orthorhombic Ag₉Pt (Pmmm, #47) by r2SCAN+SOC -> volume 17.0 Å³ per atom
tetragonal HfTaO₄ (P4/nmm, #129) by PBEsol -> volume 10.3 Å³ per atom
orthorhombic Pt₁₀PbGe (Pmmm, #47) by PBEsol -> density of states within about 0.4 eV of the Fermi level 0.821 states/eV per atom, shear modulus (Hill average) 47.00 GPa, Young's modulus (Hill average) 132.2 GPa, Poisson's ratio (Hill average) 0.407, longitudinal speed of sound in a polycrystal 3.893 km/s, transverse speed of sound in a polycrystal 1.542 km/s
Fe3Al2Si (P-3m1), +2% biaxial strain in the (0001) plane, other dimensions held by r2SCAN+SOC (remark: doubtful) -> magnetic moment 0.18 μB per atom
C15 LuNi₂ by AM05 -> volume 14.1 Å³ per atom; vs experiment: volume = 14.81 Å³/atom (diffraction)
monoclinic Na₃Mn₂BiO₆ (C2, #5), +2.25% biaxial strain in the (001) plane by HSE06 -> calculated smallest direct gap 2.408 eV, largest spin moment on one atom 3.769 μB
tetragonal MgScRhPt (P4/nmm, #129) by SG4 -> volume 15.8 Å³ per atom
monoclinic In₂Al₄N₃As₃ (Cm, #8) by LDA -> calculated band gap 0.00 eV
Mg3ZnS2Se2 (P3m1) by r2SCAN -> calculated smallest direct gap 2.668 eV
Ba2BiH (P4/nmm) by PET-OMat-S (machine-learned potential) -> elastic constant C44 13.45 GPa, Poisson's ratio (Hill average) 0.228, longitudinal speed of sound in a polycrystal 2.962 km/s, transverse speed of sound in a polycrystal 1.759 km/s, elastic Debye temperature 178.8 K
tetragonal BeCd₃Te₄ (P-4m2, #115) by EV93 -> calculated band gap 1.56 eV
tetragonal MnCo₂Ga₃ (P4/mmm, #123), at 12 GPa by PBEsol+DMFT -> largest lasting moment of a d shell in the paramagnet 2.039 μB, largest instantaneous moment of a d shell 2.635 μB
orthorhombic Hg₂Mn₂STe₃ (Pmmm, #47) by MACE-MPA-0 (machine-learned potential) -> shear modulus (Hill average) 18.09 GPa, Young's modulus (Hill average) 48.33 GPa, Poisson's ratio (Hill average) 0.336, longitudinal speed of sound in a polycrystal 3.138 km/s, transverse speed of sound in a polycrystal 1.559 km/s, elastic Debye temperature 176.2 K
monoclinic Bi₄Ga₄Se₈TeS₃ (Pm, #6) by PET-MAD-S 1.6+D3(BJ) (machine-learned potential) -> shear modulus (Hill average) 17.26 GPa, Young's modulus (Hill average) 44.10 GPa, Poisson's ratio (Hill average) 0.278
monoclinic Mg₂Pb₅S₅Se₂ (Cm, #8) by PET-OMat-S (machine-learned potential) -> bulk modulus 46 GPa
MnCo8 (I4/mmm) by SevenNet-l3i5 (machine-learned potential) -> formation energy 0.03 eV per atom
trigonal InAl₅SbAs₅ (P3m1, #156) by PBEsol -> hole mass (harmonic mean over directions) 0.242 m_e
Gd2CuPtAl8Ge4 (C2/m) by HSE06 -> density of states within about 0.4 eV of the Fermi level 0.158 states/eV per atom, spin polarisation near the Fermi level 11.66 %, largest spin moment on one atom 7.124 μB
Ag6AsPS8 (Pm), on the lattice of Ag6AsPSe8 by GW (G0W0@r2SCAN) -> calculated band gap 1.64 eV
chalcopyrite CuGaSe₂ by r2SCAN -> onset of strong absorption (10 per μm) 1.849 eV, reflectance at 589 nm 34.83 %, refractive index at 589 nm 3.536, extinction coefficient at 589 nm 1.062, refractive index at 193 nm 2.044, extinction coefficient at 193 nm 1.933; vs experiment: refractive index = 2.8 (chalcopyrite)
tetragonal AlVO₄ (I4₁/amd, #141), on the lattice of ScVO4 by vdW-DF-C09 -> calculated smallest direct gap 2.680 eV
cubic RuPdAs (F-43m, #216) by RPA@r2SCAN -> formation energy -0.21 eV per atom
orthorhombic Zr₃C₄ (Immm, #71) by PBEsol -> volume 11.9 Å³ per atom
rhombohedral HgGa₄As₄S (R3m, #160), +2.4% biaxial strain in the (10-10) plane, other dimensions held by HSE06 -> mean distance to the nearest neighbour 2.464 Å, shortest distance from Hg to its first shell of neighbours 2.601 Å, longest distance from Hg to its first shell of neighbours 2.656 Å
Li2O (Pnma), +1.5% uniaxial strain along [001] by PBEsol+D3(BJ) (remark: doubtful: the differences between the cells may be largely numerical noise or rounding) -> electron effective mass 0.75 electron masses
tetragonal Zr₂WAu (P4/mmm, #123) by AM05 -> density of states within about 0.2 eV of the Fermi level 0.791 states/eV per atom, mean Fermi velocity 4.170 10⁵ m/s
rhombohedral LiCa₂AgCl₆ (R3, #146) by AM05 -> electron effective mass 0.53 electron masses
tetragonal KNaPo (P4/nmm, #129) by PBEsol -> elastic Debye temperature 147.7 K
Sc3CoGa3Ge2 (P-62m) by r2SCAN -> volume 16.7 Å³ per atom
cubic perovskite SrSiO₃, -1% biaxial strain in the (001) plane by rigid-ion Morse (force field) -> energy relative to the unstrained cell 1.053 meV/atom, mean in-plane stress, positive in tension -1.640 GPa
cubic PuSi₃ (Pm-3m, #221) by PBEsol (remark: not the ground state) -> volume 15.8 Å³ per atom
In5PAs3Sb (Imm2) by PBEsol (remark: without LO-TO splitting) -> highest zone-center phonon 291 cm⁻¹